DFT results

Li2Ti2CoIrSi2 in I-42d, temperature: 900, bands: hse06, carriers: holes, doping: 19 by perturbation theory (r2SCAN) -> electronic contribution to the dielectric constant as entered in AMSET 18.3
Be2GeSiN4 in Pmn2_1, temperature: 300, grain: 20, mass of: Si, mass: 72.6 by Boltzmann equation in r2SCAN, with Si's mass set to 72.6 -> orientation-averaged phonon thermal conductivity at room temperature from the Boltzmann transport equation using r²SCAN and a modified mass for one element 89.83 W/(m·K), largest principal value of the r2SCAN BTE lattice thermal conductivity tensor at room temperature with the mass of one element artificially altered 122.13 W/(m·K), κ_lat along the lowest-conductivity axis (T = 300 K, BTE, r²SCAN, mass of one atomic species changed) 69.21 W/(m·K), ratio of κph along the most conductive direction to that along the least conductive at room temperature with one element assigned a different mass (Boltzmann transport, r²SCAN meta-GGA) 1.76, direction-averaged κL at room temperature without isotope scattering (r2SCAN phonon BTE, modified atomic mass for one element) 106.73 W/(m·K), mean relative phonon linewidth at room temperature (BTE, r2SCAN, one element's mass changed) 0.23 %
Rh4Al2O9 in P-3c1 by HSE06 hybrid DFT -> calculated direct gap Eg^dir 3.32 eV, calculated band gap with SOC 3.25 eV, volumetric mass density 6.88 g/cc, ΔE vs. competing phases 65 meV/atom
Ag2SiO3 in P21/c by r2SCAN meta-GGA -> shear modulus G 18 GPa, Young's modulus 51 GPa
Al2CrV in Fm-3m by r2SCAN, quasi-harmonic to first order -> mean linear thermal expansion coefficient at room temperature from r2SCAN 11.4 ×10⁻⁶ K⁻¹, average linear thermal expansion coefficient from 300 to 1000 K calculated with r2SCAN 12.5 ×10⁻⁶ K⁻¹, average Grüneisen parameter at room temperature (r2SCAN) 1.51, thermal pressure coefficient αK_T at room temperature calculated with r²SCAN 3.81 MPa/K
Ti4Zn3N7 in R3 by r2SCAN meta-GGA -> atomic volume 12.0 Å³/atom
CuCdAuSiTe4 in Pc by HSE06+D3 -> calculated energy band gap 1.29 eV
Ho2SrTe3 in P6_3/mmc by r2SCAN meta-GGA (remark: 4f moments left out) -> total magnetic moment per atom 0.00 μB/atom
Nb2TaNaO5F6 in C2/c, (111) surface plane by r2SCAN meta-GGA -> E_surf 0.46 J/m2
La3YO6 in Ia-3 by r2SCAN meta-GGA -> maximum directional lattice thermal conductivity at room temperature from the Boltzmann transport equation with r2SCAN 6.42 W/(m·K)
2H-AlP, (21-30) surface plane by r2SCAN meta-GGA -> E_surf 0.95 J/m2
zircon-type NbBO4, gap: HSE06, wavelength: 400, thickness: 500 by r2SCAN with independent particles and HSE06's gap, at 400 nm -> real part of the refractive index at 400 nm (provided the direct gap exceeds the photon energy) 2.39, refractive-index anisotropy Δn at 400 nm (when below the direct energy gap) 0.053
RuPaGe in Pnma by r2SCAN meta-GGA -> total magnetic moment per atom 0.00 μB/atom
Nb2Si3Sb in P4mm by DFT (PBEsol) -> shear modulus G 123 GPa, Young's modulus 294 GPa
As2Te3 in P2_1/c by r2SCAN+rVV10 -> atomic volume 30.9 Å³/atom [measured: As2Te3 (C2/m): volume 28.35 Å³/atom (300 K, diffraction)]
Zn(OH)2·H2O in P31c, (10-11) surface plane by r2SCAN meta-GGA (remark: may be polar) -> E_surf 0.35 J/m2
Al2GeS in I-42d by HSE06 hybrid DFT -> enthalpy of formation -0.48 eV atom⁻¹
Au3Y3Sb4 in I-43d, temperature: 600, carriers: holes, doping: 19 by r2SCAN's bands with HSE06's correction to the gap (with spin-orbit coupling) -> calculated band gap with SOC 0.88 eV
Be2Cu in Fd-3m by r2SCAN meta-GGA -> volumetric mass density 5.11 g/cc, ΔE vs. competing phases -32 meV/atom, cohesive energy Ec 3.98 eV atom⁻¹, DOS at the Fermi level 0.14 per eV per atom
LiAlO2 in I41/amd by r2SCAN meta-GGA -> atomic volume 7.8 Å³/atom [measured: LiAlO2 (P41212): volume 10.52 Å³/atom (diffraction)]
Li2PdH3 in Cmcm by r2SCAN meta-GGA -> volumetric mass density 4.25 g/cc, ΔE vs. competing phases 19 meV/atom, cohesive energy Ec 2.77 eV atom⁻¹, DOS at the Fermi level 0.12 per eV per atom
GaAu in Pnma by r2SCAN+rVV10 -> volumetric mass density 12.70 g/cc, ΔE vs. competing phases -25 meV/atom, cohesive energy Ec 3.64 eV atom⁻¹, DOS at the Fermi level 0.24 per eV per atom
WSi2As2P2 in R3m by HSE06 hybrid DFT -> calculated energy band gap 0.76 eV
Cs6TlGaSb4 in P21/m, temperature: 300 by r2SCAN meta-GGA -> κL along c at room temperature (r2SCAN-BTE) 0.14 W/(m·K)
GaNaTe3 in Pnma, temperature: 600, bands: hse06, carriers: electrons, doping: 19 by AMSET without the carriers' screening of phonons (r2SCAN's bands fitted to HSE06's, with spin-orbit coupling) -> AMSET-calculated electron mobility μe at 600 K 25 cm²/(V s), electron drift mobility along the second-best axis at T = 600 K from AMSET 22 cm²/(V s), fraction of electron scattering due to polar phonons in the pure crystal at 600 K 94 %, polar optical phonon scattering rate of electrons in the pure crystal at 600 K 120.1 per ps, electron mobility at n = 10¹⁹ cm⁻³ and 600 K (AMSET) 21 cm²/(V s), electrical conductivity at an electron concentration of 10¹⁹ cm⁻³ and 600 K (AMSET) 34 S/cm
Mg3NbN3F in R3m by r2SCAN, for the best-conducting or the mean polarisation (remark: above a zero of ε1 at 1.51 eV that is too damped to count) -> energy of the first plasmon for the polarisation of highest conductivity or averaged over polarisations 10.00 eV
Lu3YC3 in R3c, temperature: 600, bands: hse06, carriers: holes, doping: 19 by derived from AMSET without the carriers' screening of phonons (r2SCAN's bands fitted to HSE06's, with spin-orbit coupling), and from the phonons' Boltzmann equation (r2SCAN) -> figure of merit zT at 600 K and optimal hole doping, with κl scaled from its 300 K value 0.28
Zr4Mo3Re3Tc2 in P-6m2 by r2SCAN meta-GGA -> enthalpy of formation -0.29 eV atom⁻¹
Co13Ga3 in Amm2 by r2SCAN meta-GGA -> enthalpy of formation -0.02 eV atom⁻¹
KPtBi in P-6m2 by r2SCAN+rVV10 -> total magnetic moment per atom 0.00 μB/atom
BiSbF6 in Pmn2_1 by r2SCAN meta-GGA -> bulk modulus B0 20 GPa
K2SnNb3O8F in Cm by r2SCAN, from the Fermi surface -> ⟨ωp⟩ 3.29 eV